DFT results

Task: estimate the rigid-ion Morse (force field) result for monoclinic zirconium(IV) oxide.
Answer: mean atomic volume 11.8 Å^3/atom
In experiments on it, the volume is 11.74 Å³/atom (diffraction).

Task: estimate the EAM (force field) result for Mo1 Ta1 W2 in P2/m (+2.25% biaxial strain parallel to (001)).
Answer: mean atomic volume 16.7 Å^3/atom

Q: What does PET-OMat-S (machine-learned potential) give for N2 Ti1 Zr1 in P6̄m2?
A: The mean atomic volume is 10.9 Å^3/atom.

Task: estimate the PET-OMAD-S (machine-learned potential) result for L12 Au3Ag in Pm-3m.
Answer: mean atomic volume 16.8 Å^3/atom

Q: What does SevenNet-0 (machine-learned potential) give for CaF2-type PtGa₂ (-0.8% biaxial strain parallel to (001))?
A: The mean atomic volume is 18.0 Å^3/atom.
Experimentally, unstrained PtGa2 (Fm-3m) has a volume of 17.21 Å³/atom (diffraction).

Task: estimate the PET-OMAD-S (machine-learned potential) result for ZrWN in P4/nmm.
Answer: mean atomic volume 14.0 Å^3/atom

Task: estimate the rigid-ion Morse (force field) result for delafossite CuAlO2 in R-3m.
Answer: mean atomic volume 9.8 Å^3/atom
Experimentally, it has a volume of 10.04 Å³/atom (diffraction).

Task: estimate the MEAM (force field) result for TiV in Cmmm.
Answer: mean atomic volume 15.7 Å^3/atom

Q: What does PBE+D3(BJ) give for TaO₂ (tantalum(IV) oxide) in P6₃/mmc?
A: The mean atomic volume is 12.5 Å^3/atom.
Measurements on TaO2 (I41/a) find a volume of 11.31 Å³/atom (diffraction).

Q: What does PET-OMAD-S+D3(BJ) (machine-learned potential) give for Al1 B7 N8 in Cm?
A: The mean atomic volume is 9.5 Å^3/atom.

Q: What does DFT-PBEsol give for Hf1 N2 Nb1 in P4/mmm?
A: The mean atomic volume is 10.9 Å^3/atom.

Q: What does PET-OMat-S (machine-learned potential) give for As5 Ga8 In2 Sb5 in Cm (+2% biaxial strain parallel to (001))?
A: The mean atomic volume is 28.8 Å^3/atom.

Q: What does MACE-MPA-0 (machine-learned potential) give for CsCdI2Br in C2?
A: The mean atomic volume is 41.0 Å^3/atom.

Q: What does rev-vdW-DF2 give for B3 N4 Sc1 in C2/m?
A: The mean atomic volume is 8.7 Å^3/atom.

Q: What does MACE-MPA-0+D3(BJ) (machine-learned potential) give for Bi1 In1 Se8 Ta2 in P2?
A: The mean atomic volume is 24.7 Å^3/atom.

Q: What does SevenNet-0+D3(BJ) (machine-learned potential) give for RbCl (rubidium chloride) in Pm3̄m (+2% biaxial strain parallel to (111))?
A: The mean atomic volume is 31.0 Å^3/atom.
In the lab, unstrained RbCl (Fm-3m) shows a volume of 35.60 Å³/atom (diffraction).

Q: What does DFT (LDA) give for Ga3 P2 Sb1 in P3m1?
A: The mean atomic volume is 22.3 Å^3/atom.

Task: estimate the DFT-PBEsol result for Bi2 Ge1 Sn1 Te5 in Cm.
Answer: mean atomic volume 32.4 Å^3/atom

Task: estimate the CHGNet 0.3.0 (machine-learned potential) result for CdNi3O4 in Pm-3m (+0.5% uniaxial strain along [111]).
Answer: mean atomic volume 10.7 Å^3/atom

Task: estimate the PBE+D3 result for In2GaAlO6 in R3.
Answer: mean atomic volume 11.2 Å^3/atom

Task: estimate the DFT-PBE result for Al1 O6 Sc3 in R3.
Answer: mean atomic volume 11.1 Å^3/atom

Task: estimate the SevenNet-l3i5 (machine-learned potential) result for AlMoCo6 in P-6m2 (+1.6% biaxial strain in the (11-20) plane).
Answer: mean atomic volume 11.6 Å^3/atom

Task: estimate the DFT-PBEsol result for Ge2 S1 Te1 in Cm.
Answer: mean atomic volume 22.9 Å^3/atom

Task: estimate the DFT-PBEsol result for cuprite-type disilver oxide.
Answer: mean atomic volume 17.3 Å^3/atom
Experimentally, Ag2O (Pn-3m) has a volume of 17.50 Å³/atom (diffraction).

Task: estimate the MACE-MPA-0 (machine-learned potential) result for Fe1 Ru1 Te4 in P2/m (-1% [010] uniaxial strain).
Answer: mean atomic volume 22.4 Å^3/atom

Task: estimate the DFT-PBE result for S2 Sn3 Te1 in P3̄m1.
Answer: mean atomic volume 27.4 Å^3/atom

Task: estimate the DFT-PBE result for Ag1 Au1 Mg2 in Fm3̄m (+1.5% biaxial strain parallel to (111)).
Answer: mean atomic volume 18.6 Å^3/atom

Task: estimate the DFT (r2SCAN) result for β-chromium orthophosphate (remark: not the ground state).
Answer: mean atomic volume 10.3 Å^3/atom
As measured, CrPO4 (Imma) has a volume of 11.74 Å³/atom (diffraction).

Task: estimate the DFT-PBEsol result for As2 B3 Ga1 Sb2 in P3m1 (-0.8% [0001] uniaxial strain).
Answer: mean atomic volume 17.8 Å^3/atom

Task: estimate the GFN1-xTB (tight binding) result for Al1 In5 P6 in P3m1.
Answer: mean atomic volume 25.7 Å^3/atom

Task: estimate the DFT-PBEsol result for LuOs3B2 in P6/mmm (+1.6% biaxial strain in the (10-10) plane).
Answer: mean atomic volume 13.2 Å^3/atom
Measurements on unstrained LuOs3B2 (P6/mmm) find a volume of 13.16 Å³/atom (diffraction).

Task: estimate the SevenNet-l3i5 (machine-learned potential) result for Sr2MnO4 in I4/mmm.
Answer: mean atomic volume 13.4 Å^3/atom
Measurements on it find a volume of 12.80 Å³/atom (diffraction).